Simulation summary

Formula; Symmetry; Case; Theory; Remark; Result; observed
RbPO₃(001) slab; P2₁/c; 12.0 Å film; HSE; -; CBM depth below vacuum 0.81 eV; -
Y₈TeSeS₈; P-1; -; GGA-PBEsol; -; formation enthalpy -2.03 eV/atom; -
CaAl2Si2-type BaMg2As2; P-3m1; (11-20) surface, 6.7 Å film; GGA-PBEsol; -; CBM depth below vacuum 3.24 eV; -
Al₂Ca₂SiGeO₈F₂; C2; -; HSE; -; effective mass of electrons 0.46 m₀; -
Nb-Rh-Pt compound Nb₄RhPt₃; P4/mmm; (110)-oriented surface, 9.9 Å film; r²SCAN+SOC; -; density of states within about 0.2 eV of the Fermi energy 0.835 states/eV per atom; -
Ba-Sr-Al compound BaSrAl₂; Cmcm; (110)-oriented surface, 8.8 Å film; r²SCAN; -; E_vac − E_F 2.68 eV; -
W-Ni compound WNi₂; P6/mmm; (10-10)-oriented surface, 7.0 Å film; MACE-MPA-0 (machine-learned potential); -; surface energy γ 2.70 J/m^2; -
hafnium titanium sulfide HfTiS₄; C2/m; nanosheet, 4 layers; HSE06+D3; -; "average nearest-neighbor distance 2.443 Å; out-of-plane distance between the outermost atoms 20.85 Å; mean interlayer spacing ⟨d⟩ 5.990 Å"; -
LiLa2AuO2Te2; P-4m2; N substituting for O (site 2 of 2), 1 in 8; HSE; -; substitution energy E_sub 4.81 eV; -
Ca-Zn-In compound Ca₂Zn₃In; Cm; (010)-oriented surface, 4.5 Å film; HSEsol; -; E_vac − E_F 3.22 eV; -
Ca₂BN₂Cl(001) slab; Pnma; 13.4 Å film; HSE; -; VBM depth below vacuum 3.26 eV; -
Ge2Si3; I41; neutral Li interstitial, 40-atom cell, Ge-rich; LAK; doubtful: it includes the strain energy of another functional's geometry; formation energy E_f 0.87 eV; -
Pb₂CaO₂Cl₂; C2/m; nanosheet, 2 layers; vdW-DF2; -; cleaving energy 0.38 J/m^2; -
Cr3Co; Pm-3n; -; GGA-PBEsol; -; "density of states within about 0.4 eV of the Fermi energy 1.354 states/eV per atom; near-E_F spin polarization -2.07 %; maximum local spin moment 0.686 μ_B"; -
Pt-Pd-Zn compound Pt₄PdZn₅; P4/mmm; -; PET-MAD-S 1.6 (machine-learned potential); -; formation enthalpy -0.65 eV/atom; -
magnesium yttrium hafnium oxide MgY₂HfO₆; P2₁/c; (010)-oriented surface, 8.5 Å film; r²SCAN; -; VBM depth below vacuum 6.01 eV; -
A15 Cr₃Si; -; Ir dopant on a Cr site (Ir_Cr), 1 in 24; r²SCAN+rVV10; -; substitution energy E_sub 0.36 eV; -
Ir-Cu-Zn-Ga compound IrCuZnGa; I-4m2; (100)-oriented surface, 3.8 Å film; r²SCAN; doubtful; E_vac − E_F 4.28 eV; -
Hf2Se3Te; P3m1; neutral Se vacancy (site 4 of 6), 36-atom cell; rVV10; -; density of states within about 0.4 eV of the Fermi energy 0.356 states/eV per atom; -
yttrium silver silicide YAgSi; Pnma; (001)-oriented surface, 11.9 Å film; v2-sregTM; -; density of states within about 0.2 eV of the Fermi energy 0.386 states/eV per atom; -
zirconium titanium niobium nitride ZrTi₄NbN₆; P3m1; neutral Zr on the Ti site (Zr_Ti) (site 1 of 4), 48-atom cell; r²SCAN; doubtful: the cells may differ in a second way, such as a distortion that only some of them made, so their differences needn't come from the stated change; largest displacement magnitude among host-lattice atoms 0.140 Å; -
cubic ZnTe; -; Ca dopant on a Zn site (Ca_Zn), 1 in 16; WC; -; "calculated maximum bandgap in the neighbourhood of the Fermi energy 1.146 eV; calculated energy gap between occupied and unoccupied states 1.146 eV"; undoped ZnTe (F-43m): band gap = 2.26 eV
Ta3W2Ru; P4/mmm; -; PET-OMAD-S (machine-learned potential); without LO-TO splitting; highest optical phonon frequency at Γ 201 1/cm; -
yttrium indium gallium nitride YInGaN₃; P2₁; (001)-oriented surface, 10.6 Å film; r²SCAN+SOC; -; calculated energy band gap 1.62 eV; -
indium aluminum arsenide In₅Al₃As₈; Pm; neutral As vacancy defect (Vac_As) (site 8 of 8), 32-atom cell; r²SCAN; -; "mean radial displacement of the defect's first coordination shell (positive outward) -0.087 Å; largest displacement magnitude among host-lattice atoms 0.623 Å"; -
magnesium manganese silicide MgMnSi; P4/nmm; -; GGA-PBEsol; -; formation enthalpy -0.27 eV/atom; -
Ta-Ni-Rh compound Ta₂Ni₃Rh; Amm2; -; vdW-DF2; -; mean atomic volume 14.7 A^3/atom; -
AlB2-type YB₂(10-11) slab; P6/mmm; 6.8 Å film; r²SCAN; -; surface energy γ 1.86 J/m^2; -
Ba2Mg4Sn3Sb; P-4m2; neutral Sn interstitial, 40-atom cell, from the pure elements; GGA-PBEsol; doubtful; formation energy E_f 2.20 eV; -
Au-Cu-In compound Au₄Cu₄In; I4/m; (100)-oriented surface, 8.0 Å film; GGA-PBEsol; doubtful; density of states within about 0.2 eV of the Fermi energy 0.324 states/eV per atom; -
gallium fluoride GaF₃; R-3c; (10-10)-oriented surface, 5.8 Å film; HSE; -; VBM depth below vacuum 11.52 eV; -
nickel boride Ni₃B; Cmcm; -; GGA-PBEsol; -; Debye temperature derived from elastic moduli 471.5 K; -